First-principles data

formula	symmetry	system	theory	remark	theoretical VBM–CBM gap [eV]	experiment
RbScCdBr6	P312	-	DFT (LDA)	-	2.75	-
BaSrMg4Ag6	P6/mmm	+4.5% biaxial (10-10) strain at constant perpendicular cell length	hybrid DFT (HSE06)	-	0.00	-
ScPO4	P2_1/c	-	hybrid DFT (HSE06)	-	4.99	ScPO4 (I41/amd): optical gap 7.5 eV (powder, exciton peak in VUV luminescence excitation spectrum)
Se4O9	R-3	-3% biaxial (0001) strain at constant perpendicular cell length	DD-PBE0	-	3.30	-
AuNiIn	F-43m	-	DFT (r2SCAN)	-	0.00	-
CsAcTeSe	R3m	+1% uniaxial strain along [11-20]	hybrid DFT (HSE06)	-	2.75	-
SrMgZnGa2	I-4m2	-0.75% biaxial strain in the (110) plane	DFT (r2SCAN)	-	0.00	-
WMo3	C2/m	-	PBEsol+SOC	-	0.00	-
Cd2AsI	I-42d	at 3 GPa	vdW-DF3-opt2	-	0.58	-
half-Heusler HfIrSb	F-43m	-	r²SCANh	-	1.93	-
PbBiO2Br	I4mm	-	WC	-	1.62	PbBiO2Br (anti-ThCr2Si2 type): band gap 2.47 eV
TiMo2RuN4	P-3m1	-	DFT (r2SCAN)	-	0.00	-
Sc4InGeC2	P-6m2	-	DFT (r2SCAN)	-	0.00	-
Na2BeGeSe2S2	C2	-	HLE17	-	2.83	-
BaSrTiTe4	P21/m	-	PBE0+SOC	-	2.47	-
KRbTe	F-43m	-	DFT-PBEsol	-	2.01	-
Nb4C2SeSTe2	Cm	(100)-plane biaxial strain: +0.5%	vdW-DF-C09	-	0.00	-
ZrRuIrAl	F-43m	-	hybrid DFT (HSE06)	-	0.70	-
Ni3B	R-3c	-	hybrid DFT (HSE06)	-	0.00	Ni3B (Pnma): band gap 0 eV (a metal, no gap)
Mg5S3Se2	Cm	(001)-plane biaxial strain: +1.2%	DFT (LDA)	-	2.78	-
3R-Lu2CCl2	-	-	optB88-vdW	-	0.92	-
Y2Fe2Ga	Immm	fixed Y2Ru2Ga cell	DFT-PBEsol	-	0.00	-
ScSbS2F2	Pmn21	-	DD-r²SCANH	-	4.08	-
V3C2N	Immm	(001)-plane biaxial strain: +1.5%	hybrid DFT (HSE06)	-	0.00	-
AlB2N3	Cmc2_1	-	GW (G₀W₀@r²SCAN)	-	6.16	-
Hf2Si2TeSe	P4mm	-	sX-LDA	-	0.00	-
Mn3CdTe4	P-43m	-	hybrid DFT (HSE06)	not the ground state	1.49	-
TlInTe2	I-4m2	fixed CsInTe2 cell	hybrid DFT (HSE06)	-	1.02	unstrained TlInTe2 (I4/mcm): band gap 0.86 eV (indirect)
V2H	C2/m	-	hybrid DFT (HSE06)	-	0.00	VH0.5 (alloy): band gap 0 eV (a metal, no gap)
BaSF	C2/m	-	SOGGA	-	2.40	band gap 2.7 eV (optical reflectance)
Mg6GeO8	Fm-3m	-4.5% biaxial strain in the (001) plane	hybrid DFT (HSE06)	-	6.51	-
TlBiS2	R3m	-	GW (G₀W₀@HSE06)	-	1.22	TlBiS2 (R-3m): band gap 0.4 eV